When BaMn2Ge2 in I4/mmm is calculated with DFT-PBEsol, the lattice parameter a is 4.023 Å, the c-axis lattice parameter is 12.46 Å, the crystal density is 6.465 g/cm^3, the average distance from each atom to its closest neighbor is 2.591 Å and the mean separation ⟨d⟩ between germanium and its 4 closest neighbors is 2.395 Å. As measured, it has a = 4.47, c = 10.99 Å.